Q: What does DFT (PBEsol) give for substitutional lanthanum on the barium site (La_Ba) in BaMn2Sb2 (I4/mmm, no. 139) (1 in every 5 substituted)?
A: The a is 4.282 Å, the cell length c is 13.41 Å, the average of the 8 shortest interatomic distances from the doping site is 3.463 Å and the volume change per atom is -2.754 %.

Task: estimate the DFT (PBEsol) result for B substituting for N (next to 4 Nb and 2 Ti) in TiNbCN (I-4m2) (25% B).
Answer: a 4.375 Å, cell length c 8.721 Å, average of the 6 shortest interatomic distances from the doping site 2.195 Å and volume change per atom 1.966 %

Q: What does PBE+D3(BJ) give for β-ZrNI?
A: The a is 3.707 Å, the cell length c is 31.21 Å, the calculated density is 6.227 g cm⁻³, the mean nearest-neighbor separation is 2.456 Å and the mean layer spacing is 10.40 Å.
When it is measured, a = 3.718, c = 31.381 Å (single crystal, single-crystal X-ray diffraction). When ZrNI (FeOCl type, Pmmn) is measured, the density is 5.31 g/cm³ (X-ray density, X-ray powder diffraction).

Q: What does r2SCAN meta-GGA give for substitutional arsenic on the selenium site (As_Se) in Cu2Se (Cmcm, no. 63) (with 12.5% arsenic)?
A: The a is 3.973 Å, the unit cell dimension b is 7.479 Å, the cell length c is 7.180 Å, the average of the 5 shortest interatomic distances from the doping site is 2.327 Å and the volume change per atom is -0.292 %.

Q: What does DFT (PBEsol) give for diamond cubic Si (Fd-3m)?
A: The a is 5.434 Å, the calculated density is 2.326 g cm⁻³, the mean nearest-neighbor separation is 2.353 Å and the average bond length from Si to its 4 closest atoms is 2.353 Å.
In the lab, it shows a = 5.43 Å (face-centred cubic) and a density of 2.32 g/cm³ (diamond, 293 K).

Q: What does DFT (PBE) give for Na2TaNbO6 (R3, no. 146)?
A: The a is 5.382 Å and the cell length c is 15.92 Å.

Task: estimate the DFT (PBE) result for substitutional nickel on the cobalt site (Ni_Co) (next to 12 Co) in Co3Cu (P-6m2, no. 187) (with 8.33% nickel).
Answer: a 2.502 Å, cell length c 8.222 Å, average of the 12 shortest interatomic distances from the doping site 2.479 Å and volume change per atom 0.077 %

Task: estimate the DFT (PBE) result for VW2Ge2Si4 (Fmmm).
Answer: a 4.588 Å, unit cell dimension b 7.971 Å, cell length c 13.81 Å, calculated density 8.893 g cm⁻³, mean nearest-neighbor separation 2.619 Å and minimum distance between any two atoms 2.601 Å